Calculated properties

Formula  Space group  Case  Method  Remark  Volume [A^3/atom]  measured
WSn2S5Se  P3m1  -  rev-vdW-DF2  -  21.7  -
Y3Ta2N5O2  I4/mmm  -  MACE-MPA-0 (machine-learned potential)  -  13.5  -
Fe3Ir2PdNi6  Pmm2  -  HSE12s  doubtful: the cell isn't fully relaxed  13.1  -
Zr4TiRuN6  Amm2  -  DFT-PBEsol  -  11.3  -
L12 CrPd3  Pm-3m  -0.8% biaxial strain in the (001) plane  DFT-PBEsol  -  14.1  -
A15 Mo3Ge  -  under 6 GPa  DFT-PBEsol  -  14.5  -
NbW2Mo8  C2/m  -  DFT-PBEsol  -  15.5  -
Ta2Nb2Ru5Co  Cm  Cm ordering, 80% unlike pairs  DFT-PBEsol  doubtful: it relaxed to a cell whose proportions differ from the given one's by over 8%  14.8  -
W2CoNiSi2  R-3m  -  DFT-HSE06  -  14.4  -
YSc4Ru5  P4/mmm  -  DFT-r2SCAN  -  17.0  -
MoRuIrO6  P3m1  (0001) plane strained biaxially by -1.2%  DFT-r2SCAN  -  9.6  -
CoPt  P-3m1  -  LAK  -  14.2  CoPt (P4/mmm): volume 13.34 Å³/atom (diffraction)
Nb4Ru2Mo3  P-3m1  -  DFT-r2SCAN  -  16.2  -
InAl3P3As  Pmm2  -  PET-MAD-S 1.6 (machine-learned potential)  -  22.3  -
Cs2AuBi  Cmcm  -  DFT-PBEsol  -  42.3  -
InGa4N4Sb  Cm  -  DFT-PBEsol  -  14.6  -
Y3GaO6  Cmc2_1  under 5 GPa  DFT-r2SCAN  -  12.9  -
Ti3W2Rh  P4/mmm  -  PET-MAD-S 1.6 (machine-learned potential)  -  15.5  -
Ba3Mg4Zn2Sb6  P31m  -1.6% uniaxial strain along [11-20]  DFT-r2SCAN  -  31.1  -
Sc3GeN2  P6_3/mmc  under 6 GPa  MS0  -  13.6  -
Ba5AuZn4  P4/mmm  under uniaxial strain of +1.5% in the [100] direction  DFT-PBEsol  -  31.5  -
FeCuSi  Cmcm  -  DFT-HSE06  -  12.4  -
Ti2Mo8AlNi  P-1  at 3 GPa  DFT-PBEsol  -  14.7  -
Na2TaVS4  P-6m2  -  DFT-PBEsol  -  16.7  -
CO2  P4_2/mnm  under 1.5 GPa  rVV10  -  12.6  CO2 (Pa-3) at ambient pressure: volume 14.82 Å³/atom (150 K, diffraction)
YAlO3  R-3c  -  DFT-PBEsol  -  10.0  YAlO3 (P63/mmc): volume 12.34 Å³/atom (diffraction)
TaTi2C  Cmmm  -  vdW-DF3-opt1  -  14.1  -
Co2Ag3Al2  C2/m  -  MACE-MPA-0 (machine-learned potential)  -  14.7  -
BaSrAl4S4Se4  C222  -  MACE-MPA-0 (machine-learned potential)  -  27.0  -
CdHg4STe4  Imm2  -  DFT-PBEsol  -  32.5  -
Nb3WAl2B2  P3m1  -  DFT-PBEsol  -  14.6  -
La2GeBr2  P-3m1  -  rev-vdW-DF2  -  33.1  -